crystal	symmetry	system	experiment	theory	result
AlMo3Re4	Im-3m	-	-	DFT-PBEsol	shear modulus μ 132 GPa; Young's modulus E 347 GPa
La2N2O4TiZr	Pc	-	-	DFT-r2SCAN	formation energy -3.01 eV/atom
KMo2NaO4	R-3m	-	-	r2SCAN+U	atomic volume 12.7 Å³ per atom
3R-S2Ta	R3m	wavelength: 633, thickness: 10	-	DFT-r2SCAN	minimum plasma frequency over polarization directions 0.56 eV; median-to-maximum ratio of the plasma frequencies along the three principal axes 1; photon-energy span of the optically clear window above the lowest-lying plasmon mode 0.80 eV; reflectivity at 633 nm 22 %; Q_LSP (−ε′/ε″) at 633 nm 0.00; CIE 1976 lightness (L*) 55
FeGaO4Zn	Imma	temperature: 300	-	r2SCAN+U	relative weight of four-phonon processes in the scattering of heat-conducting phonons at 300 K (r2SCAN+U Boltzmann transport) 4.4 %; MFP above which phonons contribute half of κL at 300 K from the Boltzmann transport equation with r²SCAN+U 163.2 nm
AsSc4Se3	I4/mmm	-	-	DFT-r2SCAN	calculated Eg 0.00 eV
LiZnGaO3	Cmc21	-	-	DFT-HSE06	formation energy -1.88 eV/atom
Al2O5Si	R32	-	Al2O5Si (Pnma): band gap = 9.1 eV (single crystal, XPS valence edge plus core-level electron energy loss onset)	DFT-HSE06	calculated Eg 7.62 eV